Simulation summary

Calculations on Hg3ZrTe2Br6 (space group C2/m) with r2SCAN+rVV10 yield an energy above the convex hull of 34 meV/atom, a cohesive energy of the solid of 2.71 eV atom⁻¹, a volumetric mass density of 6.07 g/cm3 and an E_form (SOC) of -0.860 eV atom⁻¹.

Calculations on tetragonal Zr₂Ta₂Ru (space group I4/mmm, #139) with DFT (r2SCAN) (remark: metallic, and in good metals electrons carry most of the heat) yield a Pugh's ratio B/G of 2.52, a compressional wave velocity of 4.64 km/s, a shear wave velocity of 2.36 km/s, an average sound velocity of 2.65 km/s, a TD of 297 K and a κ_min of 0.74 W/m·K.

With DFT (r2SCAN), we obtain for rhombohedral LaCo₂Cu (space group R-3m, #166) an electric field gradient (EFG) Vzz at lanthanum nuclei of -8.20 ×10²¹ V/m², an asymmetry parameter of the electric field gradient at La of 0.00, a La quadrupolar coupling constant CQ (absolute value) of 40.8 MHz, a position of the highest-frequency peak in the lanthanum NQR spectrum of 8.75 MHz, an electric field gradient (EFG) Vzz at cobalt nuclei of 6.84 ×10²¹ V/m² and an asymmetry parameter of the electric field gradient at Co of 0.00.

With r2SCAN+rVV10, we obtain for tetragonal Sr₅Sb₃F (space group I4/mcm, #140) a bulk elastic modulus of 37 GPa.

Calculations on monoclinic TaMoS₄ (space group Pm, #6) with r2SCAN+rVV10 yield a Mo quadrupolar coupling constant CQ (absolute value) of 3.48 MHz and a position of the highest-frequency peak in the molybdenum NQR spectrum of 1.04 MHz.

With DFT (r2SCAN), we obtain for monoclinic Fe₄NiIr (space group P2₁/m, #11) a saturation magnetisation μ_0M_s of 2.06 T and a spin polarisation P(EF) of -64 %.

Calculations on K3PaSe4 (space group Cmmm) with r2SCAN + spin-orbit coupling yield a spin-splitting energy ΔE (VB) of 0.00 meV, a valence-band spin-splitting constant of 0.00 eV Å, a spin splitting ΔCB of 0.00 meV and a linear spin-splitting coefficient of the conduction band of 0.00 eV Å.

Calculations on PdSO4 (space group C2/c) with DFT (r2SCAN) yield a dE_g/dP of 26.9 meV/GPa, a theoretical band-gap deformation potential dE_g/d ln V of -0.49 eV, a theoretical slope of the minimum direct gap vs. ln(V/V0) of -0.55 eV and a bulk modulus of 18.4 GPa.

With hybrid DFT (HSE06), we obtain for tetragonal MgAl₂S₄ (space group I-4, #82) a theoretical lowest direct bandgap of 4.52 eV and a theoretical band gap with SOC of 4.44 eV. Measurements on MgAl2S4 (Pnma) find a band gap of 4.14 eV (single crystal, 300 K, optical energy gap).

Calculations on tetragonal Sc₂FeRh (space group P4/mmm, #123) with DFT (r2SCAN) yield an imaginary part of the interband dielectric function at 0.5 eV of 53, an imaginary part of the interband dielectric function at 0.75 eV of 43, an imaginary part of the interband dielectric function at 1 eV of 36, an imaginary part of the interband dielectric function at 1.25 eV of 24, an imaginary part of the interband dielectric function at 1.5 eV of 17 and an imaginary part of the interband dielectric function at 2 eV of 14.

Calculations on monoclinic Ti₈Nb₂Ir (space group C2/m, #12) with DFT (r2SCAN) yield a DOS at the Fermi level of 1.04 per eV per atom.

Calculations on Pd3V2S8 (space group P-3m1) with r2SCAN+rVV10 yield a stiffness coefficient c11 of 36.6 GPa, a stiffness coefficient c12 of 15.4 GPa, a stiffness coefficient c13 of 15.6 GPa, a stiffness coefficient c33 of 24.8 GPa, a stiffness coefficient c44 of 12.0 GPa and a stiffness coefficient c14 of 1.1 GPa.

With DFT (r2SCAN), we obtain for Y3Mn2Ni7 (space group R-3m) a log-log slope of magnetic moment versus volume of 0.70 and a bulk modulus of 125 GPa.

Calculations on tetragonal Y₂Pd₃AgSn₄ (space group P-4m2, #115) with DFT (r2SCAN) yield a 4d-projected local density of states at the Fermi level per eV per yttrium atom of 0.66, a 4d-projected local density of states at the Fermi level per eV per palladium atom of 0.22, a 4d-projected local density of states at the Fermi level per eV per silver atom of 0.079, a 5s-projected local density of states at the Fermi level per eV per tin atom of 0.057 and a 5p-projected local density of states at the Fermi level per eV per tin atom of 0.38.

With DFT (r2SCAN), we obtain for monoclinic TlAg(SeO₃)₂ (space group C2/c, #15) an average volume of thallium atoms by Bader partitioning of 16.0 Å3, an average volume of silver atoms by Bader partitioning of 20.3 Å3, an average volume of selenium atoms by Bader partitioning of 15.1 Å3 and an average volume of oxygen atoms by Bader partitioning of 14.4 Å3.

With r2SCAN+rVV10, we obtain for tetragonal La₅SnBi₄ (space group I4/m, #87) an electric field gradient (EFG) Vzz at tin nuclei of 4.69 ×10²¹ V/m², an asymmetry parameter of the electric field gradient at Sn of 0.00, an electric field gradient (EFG) Vzz at bismuth nuclei of 2.33 ×10²¹ V/m², an asymmetry parameter of the electric field gradient at Bi of 0.23, a Bi quadrupolar coupling constant CQ (absolute value) of 23.8 MHz and a position of the highest-frequency peak in the bismuth NQR spectrum of 3.95 MHz.